Computed values

La2CuGaSb (P4/mmm) by MACE-MPA-0 (machine-learned potential) -> volume 28.2 Å³/atom
ordered Ba0.5Sr0.5Mg2 (Imm2) by PBEsol -> volume 33.2 Å³/atom
aluminum diboride (P6/mmm) by r2SCAN -> volume 8.4 Å³/atom
Sc2CoPd (P4/mmm) by HISS -> volume 17.3 Å³/atom
Be3SO2 (Cmc21) by vdW-DF3-opt2 -> volume 9.0 Å³/atom
TlPS3 (Immm) by r2SCAN -> volume 25.5 Å³/atom; vs measured: volume = 24.65 Å³/atom (diffraction)
GaAlPAs (R3m), -3% uniaxial strain along [0001] by PBEsol -> volume 21.1 Å³/atom
Fe2CoMn2Ni (P4mm) by r2SCAN -> volume 12.5 Å³/atom
rubidium lead iodide (I4/mcm) by HSE06 -> volume 48.3 Å³/atom
SrLaAg2Ge2 (P-3m1) by vdW-DF-cx (remark: doubtful: it relaxed to a cell whose proportions differ from the given one's by over 8%) -> volume 24.1 Å³/atom
MgPt3In2 (P-3m1) by PBEsol -> volume 16.8 Å³/atom
lithium peroxide (P42/mnm), uniaxially strained by -0.8% along [100] by HSE06 -> volume 9.7 Å³/atom; vs measured: unstrained LiO (P63/mmc): volume = 8.37 Å³/atom (diffraction)